PBEsol predicts that Mg2Hg4SeS5 [Cm] (remark: doubtful: it relaxed to a cell whose proportions differ from the given one's by over 8%) has a heat of formation of -0.58 eV/atom.

PBEsol predicts that Cu2SiS3 [Cmc21] (-2% biaxial strain in the (001) plane) has a calculated electronic band gap of 1.07 eV. When unstrained Cu2SiS3 (Cc) is measured, the band gap is 2.56 eV (powder).

LDA gives CdBe3S3Se [Pmm2] (uniaxially strained by -3% along [100]) a strain energy of 6.170 meV atom⁻¹ and an applied uniaxial stress (σ > 0 for tension) of -4.043 GPa.

MEAM (force field) predicts that L12 PtCu3 (uniaxially strained by +3% along [110]) has a mean atomic volume of 12.8 Å³/atom.

r2SCAN+D3(BJ)-ATM gives alpha-Li2O a total (electronic + ionic) dielectric constant of 6.8. In experiments on it, the static permittivity is 8.06 (by infrared reflectivity, on a single crystal).

r²SCAN gives HfV3S6 [R-3] a mean atomic volume of 19.5 Å³/atom.

r2SCAN+rVV10 gives GeTe [P3m1] a near-Fermi-level density of states (DOS, window half-width ≈ 0.2 eV) of 0.116 states/eV per atom.

r²SCAN gives CsNa2ScP2O8 [P-3m1] a mean atomic volume of 13.7 Å³/atom.